Simulation summary

In experiments on Li3TaO4 (alloy, Fm-3m), the smallest direct gap is 4.95 eV (diffuse reflectance). At the HSE06 hybrid DFT level, monoclinic Li3TaO4 [C2/m] shows a calculated direct band gap of 3.881 eV.

At the HSE12s level, orthorhombic GeSi5 [Imm2] shows a calculated direct band gap of 1.614 eV.

According to GW (G0W0@HSE06), trigonal ScIn2N3 [P-3m1] has a calculated direct band gap of 2.258 eV.

At the DFT (PBEsol) level, BaSr3Mg2As4 [Cm] (on the lattice of BaSr3Mg2P4) shows a calculated direct band gap of 1.193 eV.